Simulation summary

Formula	Space group	Case	Functional	Remark	Result	measured
rhombohedral MgZnSeTe	R3m, #160	-	BEEF-vdW	-	conduction-band effective mass 0.13 m_0	-
MgCeSn	I4/mmm	-	GGA-PBEsol	-	mean density of states in a window of roughly ±0.2 eV centred on E_F 2.813 states/eV per atom; DOS spin polarization near E_F 75.52 %; largest atomic spin magnetic moment 0.745 Bohr magnetons	MgCeSn (Pnma): ordered moment = 1.45 μB (for Ce, 2 K, neutron powder diffraction)
rhombohedral KMgZnBO3Br2	R3, #146	-	PBE0	-	theoretical direct band gap 6.298 eV	-
orthorhombic HfNb5Pd2	Immm, #71	ε_biax = -2% in the (100) plane	r²SCAN	-	unit-cell edge length a 3.652 Å; unit cell dimension b 4.323 Å; cell length c 17.64 Å; density 10.20 g cm⁻³; ⟨d_NN⟩ 2.769 Å; shortest bond length from Pd to its first coordination sphere 2.735 Å	-
tetragonal Hf2NbIn	P4/mmm, #123	-	HSE12	-	mean density of states in a window of roughly ±0.2 eV centred on E_F 0.560 states/eV per atom	-
tetragonal Zn4CdS5	I-4m2, #119	-	r²SCAN	-	theoretical band gap 2.30 eV	Zn4CdS5 (alloy, F-43m): band gap = 3.25 eV (film, 190 nm, optical absorption)
trigonal CaMg2P2	P-3m1, #164	uniaxial strain ∥ [0001]: -1.2%	MN15-L	-	theoretical band gap 1.80 eV	-
tetragonal Cd4Co	I4/m, #87	ε_biax = +1.5% in the (001) plane	GGA-PBEsol	-	unit-cell edge length a 7.864 Å; cell length c 2.968 Å; density 9.202 g cm⁻³; ⟨d_NN⟩ 2.648 Å; shortest bond length from Cd to its first coordination sphere 2.648 Å; largest Cd–ligand distance in the first coordination shell 2.648 Å	-
monoclinic Sr2LaYAg2Se6	Cm, #8	-	AM05	doubtful: it includes the strain energy of another functional's geometry	heat of formation -1.58 eV per atom	-
monoclinic Cd4SeTe3	Pm, #6	ε_biax = -0.5% in the (001) plane	GGA-PBEsol	-	mean atomic volume 32.4 Å^3/atom	-
tetragonal TiPd3	I4/mmm, #139	-	r²SCAN	-	lowest ω_opt(Γ) (< 0 if imaginary) 135.8 cm-1	-
rhombohedral MgGa4As4Se	R3m, #160	-	GGA-PBEsol	-	conduction-band effective mass 0.04 m_0	-
cubic Ba2RuInO6	Fm-3m, #225	(111) biaxial strain, ε_∥ = +1.5%, ε_⊥ = 0	SevenNet-0 (machine-learned potential)	not the ground state	energy relative to the unstrained structure 5.991 meV/atom; avg. in-plane stress (+ = tension) 4.284 GPa	-
trigonal SrMg5Sb4	P-3m1, #164	-	r²SCAN	-	Θ_D (elastic) 245.5 K	-
LiNbOsPb	F-43m	-	GGA-PBEsol	without LO-TO splitting	highest Γ-point phonon frequency 384 cm-1	-
orthorhombic CdMgSTe	Pmm2, #25	-	TPSS	-	heat of formation -0.82 eV per atom	-
trigonal Pt3Au2	P-3m1, #164	-	DFT-LDA	doubtful: it includes the strain energy of another functional's geometry	heat of formation 0.07 eV per atom	-
tetragonal Pt2InGa	P4/mmm, #123	-	r2SCAN+SOC	-	theoretical band gap 0.00 eV	-
rhombohedral Y2SbSe	R-3m, #166	-	DFT-LDA	-	theoretical band gap 0.00 eV	-
tetragonal Ca2BeN2	I4/mmm, #139	-	GGA-PBEsol	-	mean atomic volume 14.2 Å^3/atom	-
tetragonal HfPdCuSi2	I-4m2, #119	-	r²SCAN	-	unit-cell edge length a 3.778 Å; cell length c 10.36 Å; density 9.086 g cm⁻³; ⟨d_NN⟩ 2.442 Å	-
trigonal Ni2AuSn2	P3m1, #156	-	DFT-LDA	-	mean density of states in a window of roughly ±0.2 eV centred on E_F 0.390 states/eV per atom	-
orthorhombic AgHg2GaSe2S2	Fmm2, #42	-	BLYP	-	mean atomic volume 28.3 Å^3/atom	-
ZnIn2SnAs4	I-42m	-	GGA-PBEsol	-	lowest ω_opt(Γ) (< 0 if imaginary) 53.15 cm-1; directionally averaged lattice thermal conductivity κ_L at 300 K 14.99 W/mK; in-plane (⊥ c) lattice thermal conductivity at 300 K 14.71 W/mK; lattice thermal conductivity κ_L along c at 300 K 15.55 W/mK; κ_l,avg (300 K, no isotope scattering) 15.15 W/mK	-